Calculated properties

Measurements on NaMo6Se8 (R-3) at ambient pressure find a volume of 20.66 Å³/atom (300 K, diffraction).
Task: estimate the GFN1-xTB (tight binding) result for rhombohedral NaMo6Se8 (R-3, #148) (under 8 GPa pressure).
Answer: volume per atom 18.1 Å³/atom

Q: What does MACE-MPA-0 (machine-learned potential) give for orthorhombic LuGaSn (Imma, #74) (under 4.5 GPa pressure)?
A: The volume per atom is 21.7 Å³/atom.

When AgNO3 (Pbca) is measured, the volume is 12.97 Å³/atom (diffraction).
Task: estimate the r2SCAN meta-GGA result for AgNO3 (R-3c).
Answer: volume per atom 13.0 Å³/atom

Q: What does r2SCAN meta-GGA give for SrSnZr2O6 (P4/mmm)?
A: The volume per atom is 14.3 Å³/atom.

In the lab, CdV2O6 (C2/m) at ambient pressure shows a volume of 12.01 Å³/atom (diffraction).
Q: What does MACE-MPA-0 (machine-learned potential) give for cubic cadmium metavanadate (CdV2O6) (Fm-3m, #225) (under 20 GPa pressure)?
A: The volume per atom is 10.8 Å³/atom.

Q: What does GFN1-xTB (tight binding) give for orthorhombic ordered Ga0.75Al0.25P (Amm2, #38) (+2% (001) biaxial strain)?
A: The volume per atom is 22.6 Å³/atom.

Measurements on NiCrO4 (Cmcm) find a volume of 11.51 Å³/atom (diffraction).
Task: estimate the DFT-LDA result for orthorhombic nickel chromate (NiCrO4) (Cmcm, #63).
Answer: volume per atom 10.5 Å³/atom

Task: estimate the DFT (PBE) result for trigonal Cu2AgSn2 (P3m1, #156).
Answer: volume per atom 19.5 Å³/atom

Q: What does r2SCAN meta-GGA give for rhombohedral AuIn2Sn2Sb (R3m, #160) (+1.2% (0001) biaxial strain)?
A: The volume per atom is 28.1 Å³/atom.

Task: estimate the DFT-LDA result for monoclinic CdHg2Zn3O6 (Cm, #8) (-1.5% (100) biaxial strain).
Answer: volume per atom 13.5 Å³/atom

Task: estimate the GFN1-xTB (tight binding) result for Al8P7As (Pmm2).
Answer: volume per atom 21.4 Å³/atom

Task: estimate the DFT (PBE) result for monoclinic LaYLu2O6 (Pm, #6) (uniaxial strain ∥ [100]: -1%).
Answer: volume per atom 14.1 Å³/atom